Calculated properties

GaAl5N5P (Cm), neutral nitrogen vacancy (site 4 of 5), relative to the pure elements, supercell of 36 atoms
functional: r2SCAN
defect formation energy: 6.05 eV

strontium magnesium hydride SrMgH4 (Cmc2_1), (010) face, 19.9 Å thick layer
functional: HSE06
computed energy gap: 3.79 eV

intermetallic TiVZn6 (P-6m2), neutral zinc vacancy (site 2 of 2), supercell of 24 atoms
functional: r2SCAN+D3(BJ)
DOS near EF (about ±0.4 eV): 0.585 states/eV per atom
spin polarisation near the Fermi level: 17.42 %
total spin magnetic moment of the cell: 5.769 μ_B
largest atomic spin magnetic moment: 2.259 μ_B

intermetallic InAl8(001) slab (I4/mmm), 6.0 Å thick layer
functional: vdW-DF2
remark: doubtful: it includes the strain energy of another functional's geometry
surface formation energy: 0.46 J m⁻²

niobium zinc silicide Nb4ZnSi (P4/mcc), (101) face, 5.9 Å thick layer
functional: HSE06
computed energy gap: 0.00 eV

rubidium potassium sodium arsenide Rb4KNaAs2 (P-6m2)
functional: r2SCAN
formation energy per atom: -0.44 eV/atom

intermetallic Ni5In3Sn2(010) slab (Cmcm), 12.7 Å thick layer
functional: HSE06
remark: doubtful
DOS near EF (about ±0.2 eV): 0.363 states/eV per atom

strontium hafnium sulfide Sr2Hf3S8 (C2/m), bromine-for-sulfur substitution (site 1 of 3), 1 out of 16
functional: r2SCAN
substitution energy E_sub: 0.96 eV

HfGe5N8 (R-3m), neutral N vacancy (next to 4 Ge), 28-atom cell, from the pure elements
functional: PBEsol
defect formation energy: 2.54 eV

barium silver gallium germanide BaAgGaGe2 (I-4m2)
functional: OFR2
remark: doubtful: it includes the strain energy of another functional's geometry
formation energy per atom: -0.39 eV/atom

barium copper oxide BaCu2O2 (I4_1/amd), cesium-for-barium substitution, 1 out of 6
functional: r2SCAN0
computed widest band gap in the vicinity of the Fermi level: 1.750 eV
computed HOMO-LUMO energy gap ΔEHL: 1.552 eV
total spin magnetic moment of the cell: 1 μ_B
largest atomic spin magnetic moment: 0.231 μ_B

InAl3P4 (R3m), neutral In-on-P antisite (site 1 of 4), 32-atom cell
functional: HSE06
remark: doubtful
total spin magnetic moment of the cell: 0.500 μ_B
largest atomic spin magnetic moment: 0.093 μ_B

iron arsenide Fe5As (Cmmm)
functional: r2SCAN
remark: doubtful: it relaxed to a cell whose proportions differ from the given one's by over 8%
DOS near EF (about ±0.2 eV): 0.657 states/eV per atom
spin polarisation near the Fermi level: -45.71 %
largest atomic spin magnetic moment: 2.868 μ_B

intermetallic Ti6Fe4AlIn (I4/mmm)
functional: SevenNet-0 (machine-learned potential)
shear sound speed (polycrystalline): 1.950 km/s
elastic Debye temperature θD: 267.5 K

Te3SeO8 (C2)
functional: MACE-MPA-0 (machine-learned potential)
cell volume per atom: 16.1 Å3/atom
lab value: Te3SeO8 (P-1): volume = 14.64 Å³/atom (diffraction)

copper aluminum selenide CuAl2Se4 (I-42m), (101) face, 4.8 Å thick layer
functional: SOGGA
computed energy gap: 0.00 eV